Computed values

[GGA-PBEsol] EuCa₂Ga₄ (Immm): net moment = 1.0 μB per atom
[PET-OMat-S (machine-learned potential)] HfZrTi2Pd4Cu4In4 (I-42m): elastic constant C44 = 62.21 GPa, Poisson's ratio (Hill average) = 0.374
[r²SCAN] C₃₈H₂₂ (P2₁/c): calculated band gap = 1.4 eV
[GLLB-SC] strontium aluminum niobate (Fm3̄m), +3.6% uniaxial strain along [111] (remark: doubtful: the result may have an error that comes from the set-up or the analysis): hole mass (harmonic mean over directions) = 1.589 m_e
[PBEsol0] HgMgSeTe (R3m): calculated smallest direct gap = 1.274 eV
[rVV10] carbon diselenide (Pbcn): volume = 29 Å³ per atom
[MACE-MPA-0 (machine-learned potential)] TiO2 (P63/mmc), at 4 GPa: volume = 24 Å³ per atom [experiment: TiO2 (P42/mnm) at ambient pressure: volume 10.41 Å³/atom (diffraction)]
[PET-OMAD-S (machine-learned potential)] CdGa₄P₄S (R3m): energy of formation = -0.4 eV per atom
[r²SCAN] Hf6NO (P3): volume = 17 Å³ per atom
[r²SCAN] SnZn₅SeTe₅ (Cm): mean distance from the Zn site to its 6 nearest neighbours = 2.918 Å
[GGA-PBEsol] L21 Ni₂CuSn: density of states within about 0.2 eV of the Fermi level = 0.537 states/eV per atom, mean Fermi velocity = 6.231 10⁵ m/s
[HSE] CrGe2 (P6222): calculated smallest direct gap = 1.301 eV